Calculated properties

compound & space group & system & theory & remark & result & measured \\
\hline
Mo3W3Nb & R3m & neutral point defect V(Mo) (next to 3 Mo, 3 Nb and 2 W), 28 atoms per supercell & DFT (PBE) & - & density of states within about 0.4 eV of the Fermi level 0.569 states/eV per atom & - \\
B2 RuAl & Pm-3m & Si substituting for Al, 1 in 16 & PET-OMAD-S (machine-learned potential) & - & substitution energy -0.65 eV & - \\
chalcopyrite zinc tin antimonide & - & point defect Ga(Sn), on 1 of 8 sublattice sites & optB88-vdW & doubtful: it includes the strain energy of another functional's geometry & substitution energy -0.08 eV & - \\
antimony telluride(010) surface & Immm & film thickness 12.5 Å & PBE+D3(BJ) & doubtful & density of states within about 0.2 eV of the Fermi level 0.564 states/eV per atom & - \\
aluminum nitride(10-10) surface & - & film thickness 13.5 Å & DFT (PBE) & - & mean distance to the nearest neighbour 1.861 Å; distance between the film's outermost nuclei 11.66 Å; shortest distance between two atoms 1.775 Å & - \\
niobium disilicide & P3112 & point defect Hf(Nb), on 1 of 9 sublattice sites & PET-OMat-S (machine-learned potential) & - & substitution energy 0.32 eV & - \\
BiRu3Hf3As2 & P3 & - & DFT (PBEsol) & - & lattice constant a 6.719 Å; lattice constant c 3.932 Å; density 12.93 g/cm³; mean distance to the nearest neighbour 2.608 Å; mean distance from As to its 9 nearest neighbours 2.628 Å & - \\
W2NbSi6 & C2/m & - & rSCAN & - & density of states within about 0.2 eV of the Fermi level 0.262 states/eV per atom & - \\
MgGeN2 & P3m1 & (11-20) surface, 4.8 Å film & PBE+D3 & - & calculated band gap 0.94 eV & MgGeN2 (Pna21): band gap = 4.28 eV (film, optical transmittance) \\
CuSn3O4 & P4mm & neutral point defect V(Cu), pure-element reservoirs, 32-atom supercell & MACE-MPA-0 (machine-learned potential) & doubtful: it includes the strain energy of another functional's geometry & formation energy 0.21 eV & - \\
R8 germanium & - & point defect Ga(Ge) (site 1 of 2), on 1 of 32 sublattice sites & DFT (PBEsol) & - & density of states within about 0.4 eV of the Fermi level 0.157 states/eV per atom & - \\
gallium phosphide & - & point defect As(P), on 1 of 16 sublattice sites & r2SCAN+D3(BJ) & doubtful: it includes the strain energy of another functional's geometry & substitution energy 0.18 eV & - \\